When YCuO2 (phase not stated) is measured, the optical gap is 3.5 eV. We ran DFT-HSE06 on 2H-YCuO2 and found that its calculated widest gap near the Fermi level is 3.987 eV and its calculated gap between filled and empty levels is 3.987 eV.

When Hf substituting for Ba in rhombohedral Ba3W2O9 (#167) (1/6 substitution) is calculated with r2SCAN0, the calculated widest gap near the Fermi level is 3.005 eV and the calculated gap between filled and empty levels is 2.796 eV.

When Cd substituting for Hg (site 2 of 2) in trigonal MgHg2ZnS4 (#156) (doped with 5.56% cadmium) is calculated with DD-r2SCANH (remark: doubtful: differences from other cells or methods may come from unequal k-meshes, smearings or other settings), the calculated widest gap near the Fermi level is 1.789 eV and the calculated gap between filled and empty levels is 1.789 eV.

When a neutral native Ba interstitial in monoclinic Ba5SnS6 (#12) (36-atom host supercell) is calculated with DFT-HSE06, the calculated widest gap near the Fermi level is 1.192 eV and the calculated gap between filled and empty levels is 1.192 eV.

When Pb substituting for In (site 3 of 3) in ScIn3Al4N8 (P3m1) (1 in 9) is calculated with DFT-PBEsol, the calculated widest gap near the Fermi level is 0.703 eV and the calculated gap between filled and empty levels is 0.000 eV.

We ran DFT-HSE06 on a neutral Pb-on-S antisite (next to 6 Pb) in BaPb2S3 (P-3m1) (24-atom cell) and found that its calculated widest gap near the Fermi level is 0.273 eV, its calculated gap between filled and empty levels is 0.000 eV, its net spin moment of the cell is 2 μB and its largest spin moment on one atom is 0.425 μB.

When a neutral Re-on-Mo antisite in orthorhombic Mo2VReTe8 (#44) (24-atom host supercell) is calculated with DFT (LDA), the calculated widest gap near the Fermi level is 0.351 eV and the calculated gap between filled and empty levels is 0.000 eV.

In the lab, undoped LiO (P63/mmc) shows an optical gap of 3.0 eV (powder, 295 K, UV/Vis diffuse reflectance). We ran DFT (LDA) on Au substituting for Li (site 2 of 2) in Föppl-structure LiO (doped with 25% gold) and found that its calculated widest gap near the Fermi level is 0.753 eV and its calculated gap between filled and empty levels is 0.753 eV.

Measurements on undoped ZnMoO4 (wolframite, P2/c) find a band gap of 3.22 eV. We ran HISS on As substituting for Zn in beta-ZnMoO4 (1/4 substitution) and found that its calculated widest gap near the Fermi level is 2.486 eV, its calculated gap between filled and empty levels is 2.486 eV and its net spin moment of the cell is 1 μB.

When a neutral S vacancy in AuAlS2 (P2/c) (32-atom cell) is calculated with DFT-HSE06, the calculated widest gap near the Fermi level is 1.939 eV and the calculated gap between filled and empty levels is 1.939 eV.

We ran r2SCAN+D3(BJ) on ZrNbNO3 (P21) and found that its calculated widest gap near the Fermi level is 2.911 eV and its calculated gap between filled and empty levels is 2.911 eV.

We ran DFT-HSE06 on monoclinic Tl2CuAsO4 (#4) and found that its calculated widest gap near the Fermi level is 2.832 eV and its calculated gap between filled and empty levels is 2.832 eV.

We ran DD-r2SCANH on monoclinic Na2TlInS4 (#10) and found that its calculated widest gap near the Fermi level is 1.832 eV and its calculated gap between filled and empty levels is 1.832 eV.

When Br substituting for O (next to 1 Fe) in orthorhombic K2NaFeO3 (#67) (1/12 substitution) is calculated with DFT-HSE06, the calculated widest gap near the Fermi level is 2.533 eV, the calculated gap between filled and empty levels is 2.533 eV, the net spin moment of the cell is 1 μB and the largest spin moment on one atom is 3.882 μB.

Measurements on undoped Cu2ZnSiTe4 (stannite, I-42m) find a band gap of 1.47 eV (300 K, direct). When Se substituting for Zn in stannite Cu2ZnSiTe4 (I-42m) (1 in 4) is calculated with r2SCAN0, the calculated widest gap near the Fermi level is 1.232 eV and the calculated gap between filled and empty levels is 1.232 eV.

We ran DFT-HSE06 on Pb substituting for Ga (site 1 of 4) in Ga6P5Sb (Cm) (1 in 18) (remark: doubtful: the cell isn't fully relaxed) and found that its calculated widest gap near the Fermi level is 0.993 eV and its calculated gap between filled and empty levels is 0.000 eV.

When Cl substituting for Se (site 1 of 2) in Mo2SeTe3 (P1) (1 in 4) is calculated with rVV10, the calculated widest gap near the Fermi level is 0.465 eV and the calculated gap between filled and empty levels is 0.000 eV.

When Al substituting for Si (site 2 of 3) in rhombohedral Si7CGe6 (#146) (1/14 substitution) is calculated with DFT-HSE06, the calculated widest gap near the Fermi level is 0.909 eV and the calculated gap between filled and empty levels is 0.000 eV.

We ran DFT (LDA) on I substituting for Te (next to 1 Cd, 1 Hg and 2 Mg) in orthorhombic Mg2CdHgTe4 (#38) (1/16 substitution) and found that its calculated widest gap near the Fermi level is 0.895 eV and its calculated gap between filled and empty levels is 0.000 eV.

We ran DFT-PBEsol on a neutral As-on-Al antisite (site 3 of 6) in rhombohedral InAl6P4As3 (#160) (42-atom host supercell) (remark: doubtful: it relaxed to a cell whose proportions differ from the given one's by over 8%) and found that its calculated widest gap near the Fermi level is 0.382 eV and its calculated gap between filled and empty levels is 0.382 eV.

When S substituting for Se (site 1 of 3) in orthorhombic MgCu2SiSe4 (#31) (1/16 substitution) is calculated with DFT-r2SCAN, the calculated widest gap near the Fermi level is 1.390 eV and the calculated gap between filled and empty levels is 1.390 eV.

When hexagonal Na3Ba3AsSb2 (#189) is calculated with DFT-HSE06, the calculated widest gap near the Fermi level is 1.239 eV and the calculated gap between filled and empty levels is 1.239 eV.

We ran DFT-HSE06 on tetragonal K2HF (#123) and found that its calculated widest gap near the Fermi level is 5.150 eV and its calculated gap between filled and empty levels is 5.150 eV.

Experiment gives undoped Sb4O5Cl2 (monoclinic, P21/c) a band gap of 3.37 eV (powder, UV-vis diffuse reflectance). We ran DFT-HSE06 on S substituting for Cl in monoclinic Sb4O5Cl2 (#14) (1/8 substitution) and found that its calculated widest gap near the Fermi level is 2.224 eV, its calculated gap between filled and empty levels is 1.257 eV, its net spin moment of the cell is 1 μB and its largest spin moment on one atom is 0.416 μB.